First-principles data

GW (G₀W₀@PBEsol) gives Ga$_2$TeSe in R3m a calculated smallest direct gap of 0.623 eV. Measurements on GaTe0.5Se0.5 (alloy, monoclinic, C2/m) find a band gap of 1.8 eV (nanostructure, photoluminescence).
MACE-MPA-0 (machine-learned potential) gives CaNi$_2$O$_4$ in I4$_1$/a ((001) plane strained biaxially by +1.2%) a volume of 11 Å³/atom.
DFT-PBEsol predicts that C15 ZrFe$_2$ has a volume of 14 Å³/atom. Measurements on it find a volume of 14.83 Å³/atom (diffraction).
DFT (LDA) gives ZrO2 in Pca21 (remark: doubtful: it includes the strain energy of another functional's geometry) a formation energy of -3.9 eV/atom. In experiments on ZrO2 (phase not stated), the formation enthalpy is -1090 kJ/mol.
PBE0 gives Sn3GeTe4 in R3m (+1.2% biaxial strain in the (10-10) plane) a calculated smallest direct gap of 0.883 eV.
DFT (LDA) gives In$_2$Ga$_2$SSe$_3$ in P3m1 (+1% [1-100] uniaxial strain) a calculated band gap of 0.2 eV.
DFT (LDA) predicts that Zr$_2$PtNiSi$_4$ in Pm (biaxially strained by +2% in the (001) plane, cell otherwise fixed) has a density of states within about 0.2 eV of the Fermi level of 0.320 states/eV per atom.
rev-vdW-DF2 gives Mo$_2$SeTe$_3$ in P-6m2 ((0001) plane strained biaxially by -1%) an energy relative to the unstrained cell of 2.640 meV/atom and a mean in-plane stress, positive in tension of -1.702 GPa.
DFT-PBEsol predicts that Ag$_3$Zn$_3$CdSn in Pmm2 ((100) plane strained biaxially by -1.6%) has a mean in-plane stress, positive in tension of -1.351 GPa.
PW91 gives ScInN$_2$ in P4/mmm a volume of 12 Å³/atom.
DFT-PBEsol gives a freestanding sheet of As$_2$Se$_3$ (uniaxial Δa/a$_0$ = +0.8%, with a the shortest lattice vector) a lowest optical phonon at the zone centre (negative if imaginary) of 22.51 cm⁻¹.
PET-OMat-S (machine-learned potential) predicts that WSO$_6$ in P4mm has a highest zone-centre vibration of the computed cell of 1246 cm⁻¹.
DFT-PBEsol predicts that double perovskite Cs$_2$CuBiCl$_6$ has a volume of 28 Å³/atom.
PBE+D3(BJ) predicts that AlOF in Pmmn has a volume of 10 Å³/atom.
HSEsol predicts that Ba$_2$HgFeS$_4$ in P4/mmm ((110) plane strained biaxially by +1%) has a net magnetic moment of 0.5 μB/atom.
DFT-PBE gives AgGa in Cmmm a volume of 18 Å³/atom. In the lab, AgGa (Pm-3m) shows a volume of 15.94 Å³/atom (diffraction).
DFT (LDA) predicts that Cs$_2$SnGeBr$_6$ in P4/m ((100) plane strained biaxially by +0.8%) (remark: doubtful: the gap is so narrow that the bands may be inverted) has a mean electron effective mass of 0.08 m_e.
DFT-PBEsol gives YCuTe2 in P3m1 (+1.2% biaxial strain in the (10-10) plane) a lattice constant c of 6.862 Å, a density of 6.169 g/cm³, a mean distance to the nearest neighbour of 2.684 Å, a shortest distance from Cu to its first shell of neighbours of 2.562 Å, a longest distance from Cu to its first shell of neighbours of 2.605 Å and a strain normal to the (10-10) plane of -0.989 %.
DFT (LDA) predicts that Pb3Ge2Te5 in R-3m has a hole mass (harmonic mean over directions) of 0.088 m_e.
DFT (LDA) predicts that MgBi$_2$HfO$_6$ in R3 (remark: doubtful) has a hole mass (harmonic mean over directions) of 2.262 m_e.
HSE06+D3(BJ) predicts that a freestanding sheet of GaGeTe has an ionization energy of 5.4 eV.
PW91 gives WSiC2 in Pm (+1.5% uniaxial strain along [010]) a density of states within about 0.4 eV of the Fermi level of 0.353 states/eV per atom.
DFT-PBEsol predicts that VTi$_3$Si$_2$Ge$_2$ in Pm (in the HfTi$_3$Si$_2$Ge$_2$ lattice) has a density of states within about 0.2 eV of the Fermi level of 0.577 states/eV per atom.
DFT (LDA) predicts that Cs2PbZnBr6 in Pmm2 has a lattice constant a of 5.668 Å, a lattice constant b of 10.06 Å, a lattice constant c of 5.898 Å, a density of 5.024 g/cm³, a mean distance to the nearest neighbour of 2.813 Å and a shortest distance from Cs to its first shell of neighbours of 3.654 Å.
MACE-MPA-0 (machine-learned potential) gives CSi$_2$O$_6$ in C2 a bulk modulus of 90 GPa.
PET-OMat-S (machine-learned potential) gives GaIn2Sb3 in P3m1 a lowest optical phonon at the zone centre (negative if imaginary) of 24.89 cm⁻¹.
DFT-PBEsol predicts that GaAl$_2$N$_3$ in Cmc2$_1$ ((001) plane strained biaxially by -0.8%) has a longest distance from Ga to its first shell of neighbours of 1.950 Å and a strain normal to the (001) plane of 0.428 %.
DFT (LDA) gives NaH in Fm-3m ((001) plane strained biaxially by +1%) an energy relative to the unstrained cell of 0.442 meV/atom and a mean in-plane stress, positive in tension of 0.594 GPa.
HSE06@PBE gives HfSiC$_2$ in P6$_3$mc a calculated smallest direct gap of 1.845 eV.
DFT-r2SCAN predicts that Ba$_4$Ti$_3$O$_{10}$ in Cmce (P = 6 GPa) has a calculated smallest direct gap of 2.364 eV.
DFT-PBEsol gives TiTaNbN$_3$ in P3m1 (P = 20 GPa) a lattice constant a of 2.981 Å, a lattice constant c of 7.457 Å, a density of 10.53 g/cm³, a mean distance to the nearest neighbour of 2.105 Å, a shortest distance from Ta to its first shell of neighbours of 2.136 Å and a longest distance from Ta to its first shell of neighbours of 2.140 Å.
PET-OMat-S (machine-learned potential) gives AgCuBr2 in P3m1 (+1.5% biaxial strain in the (0001) plane) a volume of 27 Å³/atom.